DFT results

wurtzite GaN [P63mc] by PBEsol => volume 11.4 Å3/atom; vs experimental value: volume = 11.52 Å³/atom (diffraction)
B2 MgAg [Pm-3m] by PET-MAD-S 1.6 (machine-learned potential) => volume 18.0 Å3/atom; vs experimental value: volume = 16.85 Å³/atom (diffraction)
Al1 As2 In4 P3 [Cm] by PET-MAD-S 1.6 (machine-learned potential) => volume 25.7 Å3/atom
Hf2CH [R-3m] by PET-MAD-S 1.6 (machine-learned potential) => volume 12.2 Å3/atom